crystal & space group & system & functional & remark & result & measured \\
\hline
Sr$_2$Ag$_2$PBi & P3m1 & (11$\bar{2}$0)-oriented surface, t$_{film}$ = 6.9 Å & HISS & - & computed energy gap 1.67 eV & - \\
Ti$_4$Ru$_5$Sn intermetallic & P4/mmm & (101)-oriented surface, t$_{film}$ = 9.0 Å & HISS & - & computed energy gap 0.00 eV & - \\
ordered In$_{0.2}$Al$_{0.8}$N & I$\bar{4}$ & - & PBE0-1/3 & - & computed maximum bandgap in the neighbourhood of the Fermi energy 5.643 eV; computed energy gap between occupied and unoccupied states 5.643 eV & In0.2Al0.8N (alloy, P63mc): band gap = 4.24 eV (film, along c, 300 K, spectroscopic ellipsometry) \\
BaCa4Zn & P4/mmm & (110) surface, 8.1 Å film & r2SCAN & - & γ$_{surf}$ 0.45 J/m² & - \\
tantalum gallium silicide (Ta$_5$Ga$_2$Si) & Fmmm & neutral Ga on the Si site, 32-atom simulation cell, with respect to the elemental phases & PET-OMAD-S (machine-learned potential) & - & defect formation energy 0.92 eV & - \\
gold indium tin antimonide (Au$_4$In$_2$SnSb) & I4/mmm & (100)-oriented surface, t$_{film}$ = 14.0 Å & HSE06 & doubtful & density of electronic states g(E) within roughly 0.2 eV on either side of the Fermi level 0.404 states/eV per atom & - \\
CaRhSiN & P4/nmm & (100)-oriented surface, t$_{film}$ = 5.8 Å & HISS+SOC & - & computed energy gap 0.00 eV & - \\
hexagonal Ti$_3$Sn & - & Ga at the Sn position, substituted fraction x = 1/6 & MACE-MPA-0 (machine-learned potential) & - & substitution energy E$_{sub}$ 0.03 eV & - \\